DFT results

LuSc<sub>2</sub>ZnN (lutetium scandium zinc nitride) (P4/mmm) / GGA-PBEsol / density: 6.558 g/cm3 / mean distance to the closest neighbouring atom: 2.385 angstrom / length of lattice vector a: 4.367 angstrom / c-axis length: 4.571 angstrom / mean distance d<sub>avg</sub> of the 2 nearest atoms from the Lu site: 2.286 angstrom
ScFeSb (P63mc) / AM05+SOC / density of states N(E) averaged over approximately E<sub>F</sub> ± 0.2 eV: 0.947 states/eV per atom / largest on-site spin moment: 1.487 μB / maximum absolute local orbital moment: 0.076 μB
YFe<sub>2</sub>Ge<sub>2</sub> (yttrium iron germanide) (I4/mmm) / r²SCAN (remark: doubtful: it relaxed to a cell whose proportions differ from the given one's by over 8%) / density of states N(E) averaged over approximately E<sub>F</sub> ± 0.2 eV: 0.349 states/eV per atom / spin polarisation in the vicinity of the Fermi level: -15.03 % / largest on-site spin moment: 2.741 μB
C6H14N4O4Te2 (P-1) / r²SCAN+D3(BJ)-ATM / mean atomic volume: 11.8 Å3/atom
HgPbTe<sub>2</sub> (mercury lead telluride) (P-4m2) / GGA-PBEsol / formation energy per atom: -0.07 eV atom⁻¹
C6F4I2 (P21/c) / DD-r²SCANH / calculated E<sub>g</sub>^dir: 5.607 eV
Cs2TaOBr5 (I4mm), on the lattice of Cs2TaOCl5 / evGW0@PBEsol / calculated energy band gap: 4.42 eV
Hg<sub>2</sub>Zn<sub>3</sub>S<sub>5</sub> (mercury zinc sulfide) (R3m) / r²SCAN / formation energy per atom: -0.63 eV atom⁻¹
Ti<sub>2</sub>PdNiSi<sub>4</sub> (titanium palladium nickel silicide) (Pm), uniaxial [010] strain of -1.2% / r²SCAN+rVV10 / density of states N(E) averaged over approximately E<sub>F</sub> ± 0.2 eV: 0.366 states/eV per atom / elastic strain energy: 1.016 meV/atom / σ<sub>uniaxial</sub> (tensile > 0): -1.800 GPa
ScInS<sub>2</sub> (scandium indium sulfide) (R3m) / vdW-DF2 / m<sub>h</sub>* (harmonic average over directions): 0.371 m_e
Na2BaSrB2O6 (Cm), -2% biaxial strain in the (100) plane / GGA-PBEsol / m<sub>e</sub>*: 0.53 m_e
Cd3Zn4S3Se4 (R3m) / GGA-PBEsol (remark: doubtful) / density of states N(E) averaged over approximately E<sub>F</sub> ± 0.4 eV: 0.265 states/eV per atom
InGa<sub>3</sub>Al<sub>4</sub>P<sub>8</sub> (indium gallium aluminum phosphide) (R3m) / MACE-MPA-0+D3(BJ) (machine-learned potential) / Hill shear modulus: 39.78 GPa / VRH Young's modulus: 103.9 GPa / elastic constant C<sub>11</sub>: 155.2 GPa / elastic constant C<sub>12</sub>: 64.69 GPa / elastic constant C<sub>13</sub>: 51.03 GPa / elastic constant C<sub>33</sub>: 161.6 GPa
9R lithium (R-3m) / HSE03 / density of states N(E) averaged over approximately E<sub>F</sub> ± 0.2 eV: 0.432 states/eV per atom / average Fermi velocity: 8.761 10⁵ m/s / E − E<sub>bcc</sub>: -5.41 meV/atom
antimony trisulfide (P2<sub>1</sub>/m) / r²SCANh / calculated energy band gap: 1.48 eV [expt.: Sb2S3 (orthorhombic layered stibnite, Pnma): band gap = 1.73 eV (single crystal, UV-visible absorption)]
In3GaAl2N6 (P1) / r²SCAN / energy measured from that of the Pm ordering with an unlike-pair fraction of 50%: -0.530 meV/atom
Hf<sub>4</sub>GaGeC<sub>2</sub> (P-6m2) / PET-MAD-S 1.6 (machine-learned potential) / lowest zone-centre optic mode frequency (negative when imaginary): 58.40 cm-1
Cu<sub>2</sub>MnGeS<sub>4</sub> (I-42m) / r²SCAN / largest on-site spin moment: 4.323 μB [expt.: Cu2MnGeS4 (Pmn21): ordered moment = 4.3 μB (for Mn, neutron diffraction)]
rhombohedral lanthanum cobaltite, under biaxial strain of +0.5% in the (0001) plane / PET-OMat-S (machine-learned potential) / mean atomic volume: 11.6 Å3/atom [expt.: unstrained LaCoO3 (Pm-3m): volume = 11.15 Å³/atom (diffraction)]
phenanthrene (C<sub>14</sub>H<sub>10</sub>) / r²SCAN+D3(BJ) / lowest zone-centre optic mode frequency (negative when imaginary): 28.60 cm-1
AuAg<sub>3</sub> intermetallic (Pmm2) / GGA-PBEsol / mean atomic volume: 16.7 Å3/atom
C<sub>8</sub>H<sub>9</sub>N<sub>3</sub>O<sub>2</sub>Se<sub>2</sub> (P-1) / LDA / lowest zone-centre optic mode frequency (negative when imaginary): 33.40 cm-1
famatinite Cu<sub>3</sub>SbS<sub>4</sub>, uniaxial [110] strain of -0.8% / r²SCAN / length of lattice vector a: 5.349 angstrom / c-axis length: 10.80 angstrom / density: 4.737 g/cm3 / mean distance to the closest neighbouring atom: 2.305 angstrom / minimum first-shell distance around S: 2.285 angstrom / longest S–X distance (X = first-shell neighbor): 2.439 angstrom [expt.: unstrained Cu3SbS4 (I-42m): a = 5.38 Å (298 K); unstrained Cu3SbS4 (famatinite, I-42m): density = 4.52 g/cm³]
C<sub>14</sub>H<sub>18</sub>Au<sub>2</sub>Cl<sub>4</sub>N<sub>2</sub> (C2/m), under biaxial strain of +0.75% in the (001) plane / HSE06+D3 / length of lattice vector a: 17.75 angstrom / unit-cell parameter b: 6.849 angstrom / c-axis length: 8.111 angstrom / density: 2.692 g/cm3 / mean distance to the closest neighbouring atom: 1.300 angstrom / minimum first-shell distance around Cl: 2.283 angstrom [expt.: C14H18Au2Cl4N2 (C2/m): a = 17.773, b = 6.84, c = 8.373 Å (single crystal, 298 K, single-crystal X-ray diffraction, on the paper's own axes)]
Nb<sub>3</sub>PtS<sub>6</sub>Se<sub>2</sub> (P3m1) / rev-vdW-DF2 / formation energy per atom: -0.92 eV atom⁻¹
V<sub>3</sub>PbC (vanadium lead carbide) (Cmcm) / PET-OMAD-S (machine-learned potential) / lowest zone-centre optic mode frequency (negative when imaginary): 65.07 cm-1
InTeS (P2<sub>1</sub>/c) / PET-OMAD-S (machine-learned potential) (remark: doubtful: it relaxed to a cell whose proportions differ from the given one's by over 8%; without LO-TO splitting) / highest-frequency Γ mode without LO–TO splitting: 289 cm-1
Cu<sub>3</sub>AsS<sub>3</sub>Se (Amm2) / r²SCAN / calculated energy band gap: 0.00 eV
ReSnTeS<sub>2</sub>Se (Cm), under biaxial strain of -1.5% in the (010) plane / PET-OMAD-S (machine-learned potential) / mean atomic volume: 23.0 Å3/atom
SrAuO<sub>2</sub> (strontium gold oxide) (C2/m), uniaxial [010] strain of -1.5% / GGA-PBEsol / elastic strain energy: 1.768 meV/atom / σ<sub>uniaxial</sub> (tensile > 0): -2.271 GPa
BaPtCdGa<sub>2</sub> intermetallic (I-4m2), keeping the BaPtZnGa<sub>2</sub> lattice / r²SCAN+rVV10 / density of states N(E) averaged over approximately E<sub>F</sub> ± 0.2 eV: 0.629 states/eV per atom
ZnPbSn<sub>2</sub>O<sub>6</sub> (zinc lead tin oxide) (R3) / MACE-MPA-0 (machine-learned potential) / bulk modulus K: 141 GPa